First-principles data

NiMnO(SO4) (Imma) by r2SCAN => magnetization M 0.0 μB/atom
AlScF6 (Fm-3m) by r2SCAN, harmonic => r2SCAN wavenumber of the lowest Γ-point optical phonon (negative when imaginary) -36 cm⁻¹, r2SCAN maximum zone-center phonon frequency without the nonanalytic correction 686 cm⁻¹, lowest phonon frequency at cell-doubling wave vectors from r2SCAN (negative values denote imaginary modes) -35 cm⁻¹, max. imag. phonon freq. (r2SCAN, listed as negative, 0 if none) -36 cm⁻¹, r²SCAN maximum phonon frequency ω_max 751 cm⁻¹
strontium lithium hydride (P-3m1) by DD-r2SCANH with spin-orbit coupling => difference between the lowest direct and fundamental band gaps (E_dir − Eg) in DD-r2SCANH 0.02 eV
iron orthosilicate (Pnma) by r2SCAN => atomic volume 11 Å3/atom [experiment: volume = 10.91 Å³/atom (77 K, diffraction)]
Co15Th2Li2 (R-3m) by r2SCAN => max. atomic moment 1.82 μB, saturation magnetization 1.09 T, magnitude of the spin polarization at the Fermi level 66 %, magnetic energy difference ΔE = E_other − EFM (lowest-energy other order) 163.7 meV per magnetic atom
Rb2CuHgBr6 (C2/c) by r2SCAN+rVV10 => mass density 4.78 g/cm^3, energy relative to competing phases 42 meV atom⁻¹, cohesion energy 2.61 eV per atom
potassium dithioferrate (C2) by r2SCAN => mass density 2.51 g/cm^3, energy relative to competing phases 125 meV atom⁻¹, cohesion energy 3.77 eV per atom [experiment: KFeS2 (C2/c): density = 2.563 g/cm³]
SnNa2GeSe4 (P2/m) by r2SCAN+rVV10 => atomic volume 23 Å3/atom
LaPb2CsF8 (P-3m1) by HSE06 => theoretical Eg 6.0 eV
silver dichloride (P21/c) by r2SCAN+rVV10 => mass density 4.25 g/cm^3, energy relative to competing phases 4 meV atom⁻¹, cohesion energy 2.50 eV per atom, electronic density of states at the Fermi level N(EF) 0.44 per eV per atom
Ru2NaP2 (I4/mmm), no spin by r2SCAN => mass density 6.15 g/cm^3, cohesion energy 4.79 eV per atom, electronic density of states at the Fermi level N(EF) 0.47 per eV per atom
LuGdO3 (R-3) by r2SCAN => mass density 8.76 g/cm^3, energy relative to competing phases 47 meV atom⁻¹, cohesion energy 7.12 eV per atom
Fe2YSi2 (I4/mmm) by PBE => magnetization M 0.0 μB/atom
CrLiH2O (Imm2) by r2SCAN => ΔHf -0.9 eV per atom
LaCo2 (R3m) by r2SCAN => max. atomic moment 1.65 μB, saturation magnetization 0.00 T, magnitude of the spin polarization at the Fermi level 0.0 %, magnetic energy difference ΔE = E_other − EFM (lowest-energy other order) -44 meV per magnetic atom
AlSr2LiO4 (I-4) by HSEsol => theoretical Eg 5.8 eV
zirconium disulfide (Pnnm) by PBE => ΔHf -1.5 eV per atom [experiment: ZrS2 (P-3m1): formation enthalpy = -576.9 kJ/mol, or -1.993 eV per atom (at 298 K)]
BeSr2F6 (P-3m1) by HSE06 => ΔHf -3.7 eV per atom
ThLaI4 (Pmma) by vdW-DF3-opt2 (remark: the magnetic order is undecided) => magnetization M 0.1 μB/atom
Rb2NaCuCl6 (Fm-3m) by r2SCAN+rVV10 => mass density 3.10 g/cm^3, energy relative to competing phases 24 meV atom⁻¹, cohesion energy 3.10 eV per atom
Y2GeCl2 (P-3m1) by HSEsol => atomic volume 27 Å3/atom
GaFeK2O4 (I-4) by r2SCAN+rVV10 => magnetization M 0.0 μB/atom
WTaSe4 (Pmma) by r2SCAN+rVV10 (remark: the magnetic order is undecided) => magnetization M 0.1 μB/atom
NiCo2B (Pnma) by r2SCAN => magnetization M 0.8 μB/atom